1. EuBr2 (Pnnm): r²SCAN B<sub>0</sub> 18 GPa
2. pyrochlore neodymium tin oxide: HSE06 aa component of the lattice thermal conductivity tensor at room temperature (phonon Boltzmann equation, DFT-HSE06) 4.47 W/m·K, lattice contribution to the thermal conductivity along b at room temperature (Boltzmann transport, HSE06 hybrid functional) 4.47 W/m·K, c-axis κ<sub>l</sub> at room temperature obtained by solving the BTE at the HSE06 level 4.47 W/m·K, phonon MFP at 50% of cumulative κ<sub>L</sub> at room temperature from the HSE06 Boltzmann transport equation 65.9 nm, directionally averaged lattice thermal conductivity κ<sub>L</sub> of the isotopically pure crystal at room temperature from the HSE06 phonon BTE 4.50 W/m·K, fraction of the scattering of heat-carrying phonons arising from four-phonon (4ph) processes in an HSE06 Boltzmann transport calculation at room temperature 13.7 %
3. monoclinic Y<sub>3</sub>NiSn<sub>3</sub> (C2/m): r²SCAN+rVV10, harmonic one-dimensional root-mean-square displacement of tin at 298 K from dispersion-corrected r2SCAN 0.0851 Å
4. Ni3In (P63/mmc), gap: HSE06, wavelength: 193, period: 100, width: 30, height: 150: Meep, on r²SCAN wire-grid polarizer extinction ratio at 193 nm 16.2 dB, 193 nm transmittance as a wire-grid polarizer 27 %
5. orthorhombic Ag<sub>2</sub>GeTe<sub>2</sub>S (Cmc2<sub>1</sub>): AMSET (on r²SCAN's bands) electron mobility (μ<sub>e</sub>) in the PD 889.6 cm² V⁻¹ s⁻¹, hole mobility in the photodiode 30.8 cm² V⁻¹ s⁻¹
6. orthorhombic NaZnSb<sub>2</sub> (Pmmn): r²SCAN+rVV10, with independent particles optical constant k of the film at 193 nm 1.93, refractive index n of the film at 193 nm 0.76
7. Mg2Pt3O8 (R-3m): r²SCAN net magnetic moment μ 0.00 μ_B/atom
8. monoclinic NaSbP<sub>2</sub>S<sub>6</sub> (P2<sub>1</sub>): HSE06 theoretical smallest direct band-gap energy E<sub>g</sub>,dir 3.03 eV
9. Nb2Fe3Al (P63/mmc), (20-23) surface: r²SCAN surface energy σ 2.69 J/m2
10. cubic uranium trisilicide (USi<sub>3</sub>) (Pm-3m), (111) face: r²SCAN surface energy σ 1.24 J/m2
11. rhombohedral LaRhF<sub>6</sub> (R-3): r²SCAN-L change in ¹⁹F NMR shielding with volume 0.89 ppm per %, max. ¹⁹F chemical shielding span (σ<sub>33</sub> − σ<sub>11</sub>) 541 ppm
12. alpha-trigermanium tetranitride: r²SCAN shear modulus 99 GPa, Young modulus 253 GPa; vs experimental value: Ge3N4 (γ, spinel, Fd-3m): shear modulus = 141 GPa (nanoindentation)
13. ZnTeO4 (P2/c): r²SCAN V/N 11.2 Å³/atom
14. hexagonal Ba<sub>3</sub>Sb<sub>2</sub>P (P-62m): r²SCAN largest principal value of the r2SCAN BTE lattice thermal conductivity tensor at room temperature 2.01 W/m·K
15. monoclinic ZrO2 (P21/c): r²SCAN shear modulus 92 GPa, Young modulus 236 GPa; vs experimental value: shear modulus = 97 GPa (monoclinic, polycrystal, extrapolated to zero porosity), Young's modulus = 250 GPa (monoclinic)
16. Zn2PN3 (Cmc21): DD-r²SCANH with spin-orbit coupling theoretical electronic band gap 4.76 eV; vs experimental value: band gap = 4.2 eV (powder, N K-edge X-ray emission and absorption spectroscopy)
17. monoclinic LaN<sub>2</sub> (C2/c): rev-vdW-DF2 V/N 14.5 Å³/atom
18. tetragonal ordered Mg<sub>0.6</sub>Hg<sub>0.4</sub>Se (I-4m2): strained cells' levels (r²SCAN, without spin-orbit coupling) hole deformation potential Ξ<sub>h</sub> 1.7 eV
19. scandium gold nitride (Sc3AuN) (#74): Boltzmann equation in r²SCAN off-diagonal share of the lattice thermal conductivity at room temperature from r2SCAN Boltzmann transport 6.00 %, r2SCAN Boltzmann-equation mean phonon linewidth relative to frequency at room temperature 1.60 %
20. fluorite-type cobalt disilicide: r²SCAN r2SCAN resistivity of a square wire of width 8 nm at room temperature, including any spin-orbit correction 19.1 μΩ-cm, electron transport relaxation time τ<sub>tr</sub> at room temperature (Drude model, r2SCAN, incl. any SOC correction) 12.6 fs, phonon contribution to the resistivity at 77 K from Ziman's formula with the r2SCAN functional and any spin-orbit coupling (SOC) correction 0.74 μΩ-cm, plasma frequency ω<sub>p</sub> (r²SCAN, with any spin-orbit correction) 6.55 eV, d ln ρ<sub>e</sub>-ph/dT at room temperature (r2SCAN, SOC-corrected where applicable) 0.419 % per K, r2SCAN electrical resistivity anisotropy ratio (max/min, including any SOC correction) 1.00
21. chalcopyrite copper indium ditelluride (101) surface: r²SCAN surface energy σ 0.40 J/m2
22. Pt2Se3 (C2/m), temperature: 300: r²SCAN (remark: without scattering by electrons; metallic, and in good metals electrons carry most of the heat; the lattice part leaves out scattering by electrons, so may be too high) largest principal value of the r2SCAN BTE lattice thermal conductivity tensor at room temperature 1.70 W/m·K, isotropic average of the lattice thermal conductivity tensor at room temperature without isotopic disorder (phonon Boltzmann equation, r2SCAN meta-GGA) 1.20 W/m·K, κ<sub>lat</sub> along the a axis at room temperature from the phonon Boltzmann equation in r2SCAN 0.86 W/m·K, b-axis lattice thermal conductivity at room temperature from the Boltzmann transport equation with r2SCAN 1.70 W/m·K, c-axis κ<sub>lat</sub> at room temperature from first-principles Boltzmann transport (r²SCAN) 0.82 W/m·K
23. cubic In<sub>4</sub>SnSe<sub>4</sub> (Pa-3): r²SCAN κ<sub>lat</sub> along the a axis at room temperature from the phonon Boltzmann equation in r2SCAN 2.83 W/m·K, b-axis lattice thermal conductivity at room temperature from the Boltzmann transport equation with r2SCAN 2.83 W/m·K, c-axis κ<sub>lat</sub> at room temperature from first-principles Boltzmann transport (r²SCAN) 2.83 W/m·K, phonon mean-free-path at a normalised accumulated thermal conductivity of 0.5 at room temperature (Peierls–Boltzmann equation, r²SCAN) 192.8 nm, isotropic average of the lattice thermal conductivity tensor at room temperature without isotopic disorder (phonon Boltzmann equation, r2SCAN meta-GGA) 2.84 W/m·K, four-phonon contribution to the total scattering rate of heat-carrying phonons at room temperature (BTE, r2SCAN) 7.0 %
24. orthorhombic Be<sub>2</sub>PN<sub>3</sub> (Cmc2<sub>1</sub>): r²SCAN+rVV10 ΔH<sub>f</sub> -1.23 eV atom⁻¹